Compound, Symmetry, experiment, Method, Remark, Calculated VBM–CBM gap [eV]
Cs3 Fe1 O3, "P2_1/c, No. 14", -, hybrid DFT (HSE06), -, 3.53
β-Mg2P2O7, C2/m, -, GW (G0W0 from r²SCAN), -, 9.21
La2 O6 Pd1 Zn1, "P2_1/c, No. 14", -, hybrid DFT (HSE06), -, 2.94
Cu1 Te1 Tl1, "P-6m2, No. 187", -, hybrid DFT (HSE06), -, 0.00
K1 Se4 Si1 Y1, "P2_1, No. 4", -, hybrid DFT (HSE06), -, 3.11
strontium selenogallate, "Cccm, No. 66", -, GW (G0W0 from r²SCAN), -, 3.34
Au2 Ni1 Pt1, "R3m, No. 160", -, hybrid DFT (HSE06), -, 0.00
La2PdZrS5, Cmc21, -, hybrid DFT (HSE06), -, 0.22
La1 Mg4 Sr3, "P4/mmm, No. 123", -, DFT (r2SCAN), -, 0.00
pentafluorophenylsilver, "Cmcm, No. 63", -, hybrid DFT (HSE06), -, 3.99
Br4 Cs2 I2 U1, "I4/mmm, No. 139", -, hybrid DFT (HSE06), -, 2.99
Mg1 O4 Rh1 Zn1, "Imma, No. 74", -, hybrid DFT (HSE06), -, 1.57
Cu4 La1 Pt1, "P-6m2, No. 187", -, DFT (r2SCAN), -, 0.00
CeCo4B4-type erbium rhodium boride, -, "band gap 0 eV (a metal, no gap)", DFT (r2SCAN), 4f levels left out, 0.00
Rb1 S8 V4, "C2/m, No. 12", -, DFT (r2SCAN), -, 0.00
LaRhSi, P4/nmm, "LaRhSi (cubic, P213): band gap 0 eV (a metal, no gap)", DFT (r2SCAN), -, 0.00
F6 Fr2 Na1 Sc1, "Fm-3m, No. 225", -, hybrid DFT (HSE06), -, 8.74
Br8 Cs1 Fe2 Li1, "C2/m, No. 12", -, hybrid DFT (HSE06), -, 2.86
Eu2ZnNiO6, P21/c, -, hybrid DFT (HSE06), -, 2.40
RbCuCrTeSeS, P21/m, -, hybrid DFT (HSE06), -, 0.00
La1 Pu4 S5, "C2/m, No. 12", -, hybrid DFT (HSE06), -, 0.00
CoTcO4Cl, P-1, -, hybrid DFT (HSE06), -, 2.45
Ga1 O4 Pd1 Zn1, "C2/m, No. 12", -, hybrid DFT (HSE06), -, 1.22
Ge1 Sc2 Te1, "R3m, No. 160", -, hybrid DFT (HSE06), -, 0.00